We ran r2SCAN on Y4P3 (R-3m, rhombohedral) and found that its average volume per atom is 25 Å³/atom. When Ni3InGa2 (P6/mmm) is calculated with r2SCAN, the average volume per atom is 15 Å³/atom. We ran r2SCAN on Tl4ZnSr5 (P4/mmm, tetragonal) and found that its average volume per atom is 33 Å³/atom. When RbMg4As2P (P4/mmm) is calculated with r²SCAN+rVV10, the average volume per atom is 25 Å³/atom. We ran r2SCAN on Sr2RhC2 (P-3m1) and found that its average volume per atom is 21 Å³/atom. When Zr8ON2 (C2/m, monoclinic) is calculated with r2SCAN, the average volume per atom is 18 Å³/atom. When CsBSe3 (P21/c) is calculated with r²SCAN+rVV10, the average volume per atom is 28 Å³/atom. In experiments on CsBSe3 (P21/c), the volume is 28.56 Å³/atom (diffraction). When NaGeBO4 (I-4) is calculated with r2SCAN, the average volume per atom is 11 Å³/atom. We ran r²SCAN+rVV10 on WNa5O4N (Cmc2_1, orthorhombic) and found that its average volume per atom is 13 Å³/atom. We ran r2SCAN on Zn3Mo3N (Fd-3m, cubic) and found that its average volume per atom is 13 Å³/atom. When Rb2LiAlF6 (Fm-3m) is calculated with r2SCAN, the average volume per atom is 13 Å³/atom. When Ta2HfC3 (P-3m1, trigonal) is calculated with r2SCAN, the average volume per atom is 12 Å³/atom. We ran r2SCAN on cubic rubidium hexaiodostannate and found that its average volume per atom is 45 Å³/atom. In the lab, Rb2SnI6 (Fm-3m) shows a volume of 43.36 Å³/atom (diffraction). When Ga3Ca2Li (Cm, monoclinic) is calculated with r2SCAN, the average volume per atom is 22 Å³/atom. When SnIn2ZnO6 (Ibca, orthorhombic) is calculated with r2SCAN, the average volume per atom is 12 Å³/atom. When InMg2AgS4 (I-42m, tetragonal) is calculated with HSE06, the average volume per atom is 24 Å³/atom. When RbB6 (rubidium hexaboride) (Pm-3m, cubic) is calculated with r2SCAN, the average volume per atom is 11 Å³/atom. When RhSr2Ge (R3m, rhombohedral) is calculated with optB86b-vdW, the average volume per atom is 32 Å³/atom. We ran r2SCAN on AlFe4 (I4/m, tetragonal) and found that its average volume per atom is 12 Å³/atom. When spinel Cu2GeO4 (I41/amd) is calculated with r2SCAN, the average volume per atom is 11 Å³/atom. When TiO(SO4) (Pnma) is calculated with HSEsol, the average volume per atom is 13 Å³/atom. When it is measured, the volume is 12.95 Å³/atom (298 K, diffraction). When Sn4Ni4Ca3 (Immm, orthorhombic) is calculated with r2SCAN, the average volume per atom is 20 Å³/atom. When NaCl-type lanthanum phosphide is calculated with r²SCAN+rVV10, the average volume per atom is 28 Å³/atom. Experiment gives LaP (Fm-3m) a volume of 27.18 Å³/atom (diffraction). When HgY2O4 (Fd-3m, cubic) is calculated with r²SCANh, the average volume per atom is 16 Å³/atom.